Computed values

Within DFT-PBEsol, TiHfC2 (space group P4/mmm) is found to have a bulk modulus K of 252 GPa.

CaMg2N2 (calcium magnesium nitride) (space group P-3m1) was studied in B3LYP, where its calculated Eg equals 3.89 eV. Experiment gives it a band gap of 3.2 eV (trigonal P-3m1, powder, 300 K, diffuse reflectance).

breithauptite (nickel antimonide) was studied in WC, where its mean density of states in a window of roughly ±0.2 eV centred on EF equals 0.507 states/eV per atom and its average vF equals 6.148 10⁵ m/s.

Within AM05, C2HfMo (space group P-4m2) is found to have a cell volume per atom of 13.8 Å³ per atom.